LaY2Cd3 [P-3m1]
functional: DFT-PBEsol
density of states within about 0.4 eV of the Fermi energy: 1.012 states/eV per atom
energy of mixing ΔE_mix (reference states: LaCd and YCd, both in space group Pm-3m): 19.74 meV atom⁻¹

Na2LiAg3C6 [R32], +2.25% uniaxial strain along [11-20]
functional: DFT-HSE06
calculated VBM–CBM gap: 3.05 eV

Li4OCl2 [I4/mmm]
functional: DFT-PBEsol
remark: doubtful
directionally averaged hole effective mass (harmonic mean): 1.817 m0

CsAgH2I4 [I422]
functional: DFT-PBEsol
lowest zone-centre optic mode frequency (negative when imaginary): -72.15 cm^-1

Cd4PbS5 [I4/mmm]
functional: DFT-r2SCAN
density of states within about 0.2 eV of the Fermi energy: 0.053 states/eV per atom

ZrWGeSi3 [P4mm], with the lattice vectors of TaWGeSi3
functional: DFT-r2SCAN
ρ(300 K): 22.5 uOhm cm

Ti3C2N [I4/mmm]
functional: DFT-r2SCAN
calculated VBM–CBM gap: 0.00 eV

Hf3MoW2N6 [R32]
functional: PET-MAD-S 1.6 (machine-learned potential)
formation energy: -0.90 eV atom⁻¹

monoclinic As2Se3 [P21/c], ε = -3% along [001], all other strain components zero
functional: MACE-MPA-0+D3(BJ) (machine-learned potential)
remark: doubtful: it relaxed to a cell whose proportions differ from the given one's by over 8%
lowest zone-centre optic mode frequency (negative when imaginary): 11.74 cm^-1

AlAsO4 [P3121]
functional: SevenNet-0 (machine-learned potential)
formation energy: -2.01 eV atom⁻¹
lab value: formation enthalpy -1431.1 kJ/mol (298.15 K)

NiSn [P213]
functional: DFT-PBEsol
volume per atom: 15.9 Å3/atom
lab value: NiSn (P63/mmc): volume 18.18 Å³/atom (diffraction)

Ga2AlTe3 [C2/m], [010] axis strained uniaxially by +2.4%
functional: rVV10
remark: without LO-TO splitting
highest Γ-point phonon frequency: 347 cm^-1

RuCu2Al2 [Cm]
functional: DFT-r2SCAN
λ_e-ph: 0.282
conduction-electron mean free path at 300 K: 7.623 nm

La2Y2Ge2O [I4/mmm]
functional: DFT-HSE06
remark: doubtful: it includes the strain energy of another functional's geometry
formation energy: -1.54 eV atom⁻¹

TiW2RuN2 [Imm2]
functional: DFT-r2SCAN
λ_e-ph: 0.369
conduction-electron mean free path at 300 K: 4.146 nm

PbF4 [I4/mmm]
functional: HSE06@PBE
calculated VBM–CBM gap: 3.70 eV

BaCaBi2O4I2 [Amm2]
functional: DFT-r2SCAN
highest phonon frequency at q = 0 for the cell used in the calculation: 535.7 cm^-1
energy of mixing ΔE_mix (reference states: CaBiO2I and BaBiO2I, both in space group Cmcm): 12.37 meV atom⁻¹

In2PSb [Cm]
functional: DFT (LDA)
volume per atom: 29.1 Å3/atom

RbCsAu4P2 [I-4m2]
functional: AM05
volume per atom: 32.6 Å3/atom

ScHfIr2 [P4/mmm]
functional: DFT-r2SCAN
density of states within about 0.2 eV of the Fermi energy: 0.398 states/eV per atom
average Fermi velocity: 5.661 10⁵ m/s
directionally averaged bare plasma frequency: 5.253 eV
ω_p (basal plane): 3.422 eV
intraband plasma frequency ω_p (E ∥ c): 7.705 eV
⟨ρλ⟩ (orientational average): 12.84 10⁻¹⁶ Ω m²

PdGe2TeS4Se [P1], on the lattice of PdPt2TeS4Se
functional: r²SCAN+D3(BJ)
calculated VBM–CBM gap: 0.00 eV

MgScCu [P-62m], on the lattice of MgScRh
functional: DFT-PBEsol
basal-plane resistivity due to electron-phonon scattering at 300 K: 56.33 uOhm cm
phonon-limited resistivity along the c axis at 300 K: 28.28 uOhm cm
λ_e-ph: 0.493
conduction-electron mean free path at 300 K: 3.221 nm

Zr3MoRu2 [P4/mmm]
functional: DFT-r2SCAN
formation energy: -0.46 eV atom⁻¹

Ag2InAlS2Se2 [P1]
functional: GW (G₀W₀@PBEsol)
calculated smallest direct gap: 1.695 eV